First-principles data

## In₂Co₂Ir₂ZrHf [P-4m2, tetragonal], -0.8% equibiaxial strain in (001)
PBEsol+DMFT results
largest long-lived d-shell local moment in the paramagnetic state: 0.788 μ_B
largest instantaneous d-electron local moment: 1.548 μ_B
quasiparticle mass renormalization: 2.415

## PbSc₂Sb [Cmcm, orthorhombic]
MACE-MPA-0 (machine-learned potential) results
mean atomic volume: 25.6 Å3/atom

## K5AgO2Po [P4/mmm]
HISS results
remark: doubtful
CBM effective mass: 0.55 mₑ

## Ca2Ti2As2OCl2 [I4/mmm], +0.75% biaxial strain in the (001) plane
PBEsol+DMFT results
largest long-lived d-shell local moment in the paramagnetic state: 0.348 μ_B
largest instantaneous d-electron local moment: 1.496 μ_B
quasiparticle mass renormalization: 1.445

## Al₂GaFe₅ [P4/mmm, tetragonal]
OFR2 results
remark: doubtful: it includes the strain energy of another functional's geometry
E_form: -0.15 eV per atom

## Ti₃ZrSi₃Ge [Pm, monoclinic], +5.4% [100]/[010] shear strain
LDA results
calculated band-gap energy: 0.00 eV

## C₁₂H₁₄N₄O₆Zn [P-1, triclinic]
DSH results
calculated band-gap energy: 6.19 eV

## indium phosphide, +6.75% [001]/[110] shear strain
PBEsol+D3 results
calculated band-gap energy: 0.42 eV
observed: unstrained InP (zincblende, F-43m): band gap = 1.34 eV (300 K, direct)

## Ga₄Hf₅ [P6₃/mcm, hexagonal], at the lattice parameters of Hf₅Al₄
GGA-PBEsol results
mean density of states in a window of roughly ±0.4 eV centred on E_F: 0.869 states/eV per atom
modulus of rigidity (Hill average): 29.78 GPa
Young's modulus E in the Hill approximation: 82.12 GPa
elastic constant C11: 200.4 GPa
elastic constant C12: 94.92 GPa
elastic constant C13: 60.13 GPa

## AlIn₅P₃Sb₃ [P3m1, trigonal]
SevenNet-0 (machine-learned potential) results
mean atomic volume: 30.3 Å3/atom

## DyPo [R-3m, rhombohedral], +2.4% equibiaxial strain in (11-20)
SCAN+rVV10 results
mean density of states in a window of roughly ±0.4 eV centred on E_F: 1.215 states/eV per atom
maximum atom-resolved spin moment: 4.331 μ_B

## dimorphite (tetraarsenic trisulfide), +0.5% equibiaxial strain in (001)
r2SCAN+D3(BJ) results
mean atomic volume: 26.4 Å3/atom
observed: unstrained As4S3 (Pnma): volume = 26.28 Å³/atom (diffraction)

## Rh₅VNb₄ [P4/mmm, tetragonal], -1.5% equibiaxial strain in (001)
r²SCAN results
mean atomic volume: 14.9 Å3/atom

## ZrHf₂Se₆ [R-3, rhombohedral]
CAM-B3LYP results
calculated E_g^dir: 4.478 eV

## TaYN₂O [Fmmm, orthorhombic]
mBEEF results
remark: doubtful
CBM effective mass: 0.42 mₑ

## Rb2KAu3Bi2 [R-3m]
MS0 results
remark: doubtful: it includes the strain energy of another functional's geometry
E_form: -0.38 eV per atom

## 4H-germanium carbide, uniaxial strain ε = -4.5% along [0001]
RS-DDH results
calculated band-gap energy: 2.58 eV

## YCuTe2 [C2/m]
HSE results
E_form: -1.15 eV per atom

## Bi₄CdPd₃Sr₂ [P-4m2, tetragonal]
optB86b-vdW results
remark: doubtful: it includes the strain energy of another functional's geometry
E_form: -0.52 eV per atom

## VPt3 [P63/mmc], spins ferromagnetic
GGA-PBEsol results
mean atomic volume: 14.4 Å3/atom
observed: VPt3 (Pm-3m): volume = 14.49 Å³/atom (diffraction)

## GaCu₂Sc₂ [P4/mbm, tetragonal], uniaxial strain ε = -1.2% along [110]
GGA-PBEsol results
calculated band-gap energy: 0.00 eV

## PdCo [R-3m, rhombohedral]
LDA results
mean density of states in a window of roughly ±0.2 eV centred on E_F: 1.109 states/eV per atom
Fermi velocity averaged over the Fermi surface: 3.539 10⁵ m/s
spin polarization P close to the Fermi level: -72.93 %
maximum atom-resolved spin moment: 1.847 μ_B
magnetocrystalline anisotropy energy (positive for an easy axis): 0.140 meV/atom
magneto-crystalline anisotropy energy (MAE) per volume (positive values favour an easy axis): 1.761 MJ/m³
observed: PdCo (phase not stated): ordered moment = 1.97 μB (for Co, neutron diffraction)

## NpNi2Ge2 [P4/mmm], +1.5% uniaxial strain along [001], other dimensions held
HSE results
magnetic moment: 0.00 μB per atom

## VTeS [P2/m, monoclinic], collinear AFM, moments changing sign from one (001) plane to the next
LDA results
magnetic moment: 0.00 μB per atom